Calculations on GdNi2Ga9 intermetallic in P6/mmm, No. 191 with PBE+U yield a volume per atom of 17.6 Å3/atom.

Calculations on trigonal Ge2Sb2Te5 (-2.4% biaxial strain parallel to (0001)) with rVV10 yield a volume per atom of 30.8 Å3/atom.

Calculations on KLaZrNbO6 in F-43m (at 2.5 GPa) with LDA yield a volume per atom of 12.9 Å3/atom.

With PBE, we obtain for CaC2-type C2La (uniaxial [001] strain of +1.6%) a volume per atom of 17.3 Å3/atom. Experiment gives unstrained C2La (I4/mmm) a volume of 16.95 Å³/atom (diffraction).

Calculations on NiFe intermetallic in P-6m2, No. 187 (uniaxial [1-100] strain of -2.4%) with SevenNet-l3i5 (machine-learned potential) yield a volume per atom of 11.2 Å3/atom. Experimentally, unstrained NiFe (P4/mmm) has a volume of 11.49 Å³/atom (diffraction).

With PBEsol, we obtain for hafnium zirconium oxide (HfZr2O6) in Immm, No. 71 a volume per atom of 10.7 Å3/atom.

With PBE, we obtain for lanthanum yttrium scandium oxide (La2YScO6) in P3m1, No. 156 a volume per atom of 14.5 Å3/atom.

With PET-OMat-S (machine-learned potential), we obtain for Mn4NiZn5 intermetallic in Cmmm, No. 65 a volume per atom of 13.3 Å3/atom.

With optB88-vdW, we obtain for AlAs2B in R3m, No. 160 a volume per atom of 19.0 Å3/atom.

With MACE-MPA-0 (machine-learned potential), we obtain for marcasite-type FeSe2 in Pnnm, No. 58 a volume per atom of 16.3 Å3/atom. Measurements on FeSe2 (Pnnm) find a volume of 16.61 Å³/atom (diffraction).

With GFN1-xTB (tight binding), we obtain for TiMoS3 in P21/m (remark: doubtful: it relaxed to a cell whose proportions differ from the given one's by over 8%) a volume per atom of 18.3 Å3/atom.

With LDA, we obtain for Al6NAs5 in P3m1 a volume per atom of 20.3 Å3/atom.

With PET-MAD-S 1.6 (machine-learned potential), we obtain for ruthenium oxide (RuO2) in P4_2/mnm, No. 136 a volume per atom of 10.4 Å3/atom. As measured, RuO2 (P42/mnm) has a volume of 10.46 Å³/atom (diffraction).

Calculations on Al2As3GaInSb in P2_1, No. 4 (external pressure of 3 GPa) with PBEsol yield a volume per atom of 24.4 Å3/atom.

With MACE-MPA-0 (machine-learned potential), we obtain for CSi3 in R3m, No. 160 (uniaxial [1-100] strain of -3%) a volume per atom of 14.4 Å3/atom.

Calculations on lead silicide (Pb2Si) in Imm2, No. 44 (uniaxial [100] strain of -1.5%) with r2SCAN yield a volume per atom of 33.4 Å3/atom.

With LDA, we obtain for europium silver indium arsenide (Eu4Ag3InAs4) in P-6m2, No. 187 (external pressure of 1.5 GPa) a volume per atom of 21.6 Å3/atom.

Calculations on GeC in R-3m (at 6 GPa) with LDA yield a volume per atom of 13.2 Å3/atom.

With PBEsol, we obtain for Ta in Im-3m (+1.5% biaxial strain in the (110) plane) a volume per atom of 17.9 Å3/atom. Experimentally, unstrained Ta (Im-3m) has a volume of 18.01 Å³/atom (diffraction).

Calculations on GeSi7Sn4 in Cm, No. 8 (uniaxial [010] strain of +2%) with LDA yield a volume per atom of 24.0 Å3/atom.

Calculations on Mg2S4SeZn3 in R3m, No. 160 (+4.5% biaxial strain parallel to (0001)) with PBEsol yield a volume per atom of 22.3 Å3/atom.

Calculations on L12 FeNi3 in Pm-3m (+1.5% uniaxial strain along [111]) with EAM (force field) yield a volume per atom of 10.5 Å3/atom. In experiments on unstrained FeNi3 (Pm-3m), the volume is 11.14 Å³/atom (diffraction).

Calculations on sodium platinum hydride (Na2PtH4) in I4/mmm, No. 139 (+1.5% biaxial strain parallel to (100)) with PET-OMAD-S (machine-learned potential) yield a volume per atom of 13.1 Å3/atom. Experimentally, unstrained Na2PtH4 (I4/mmm) has a volume of 13.49 Å³/atom (diffraction).

With PBE+D3(BJ), we obtain for Al4N3P in P3m1, No. 156 (remark: doubtful: the cell may not be fully relaxed) a volume per atom of 17.2 Å3/atom.